Simulation summary

PBE run on hexagonal AlYO3 [#194] finished: calculated band-gap energy = 3.6 eV
HSE06+D3 run on tetragonal BeSO4 [#82] finished: calculated band-gap energy = 9.3 eV
HSE06 run on hexagonal Fe2BP3O12 [#176] finished: calculated band-gap energy = 4.2 eV
DD-RSH-CAM with spin-orbit coupling run on defect chalcopyrite In2HgSe4, geometry optimized at the r²SCAN+rVV10 level finished: calculated band-gap energy = 1.6 eV [experiment: band gap 1.45 eV]
LAK run on orthorhombic VAgRb2S4 [#70] finished: calculated band-gap energy = 1.7 eV
revTPSS run on monoclinic AuRbI3 [#12] finished: calculated band-gap energy = 0.7 eV [experiment: band gap 1.11 eV (distorted double perovskite, monoclinic, powder absorption spectroscopy)]
optB88-vdW run on monoclinic LuCd4O10B3 [#8] finished: calculated band-gap energy = 2.0 eV
HSE06+D3 run on phenakite (Be2SiO4) finished: calculated band-gap energy = 8.0 eV [experiment: band gap 8.5 eV (single crystal, 300 K, estimate from VUV reflection and luminescence excitation spectra)]
G0W0@PBE run on chalcopyrite AlAgS2 [#122], r²SCAN-relaxed geometry finished: calculated band-gap energy = 3.2 eV [experiment: band gap 3.13 eV (chalcopyrite)]
r2SCAN0 run on B3 BeSe, r²SCAN-relaxed geometry finished: calculated band-gap energy = 4.5 eV [experiment: band gap 4.3 eV (adamantine, 300 K)]
LC-ωPBE run on tetragonal scheelite BiVO4 [I41/a], on the r2SCAN structure finished: calculated band-gap energy = 8.2 eV
vdW-DF3-opt2 run on berthierite (FeSb2S4) finished: calculated band-gap energy = 0.2 eV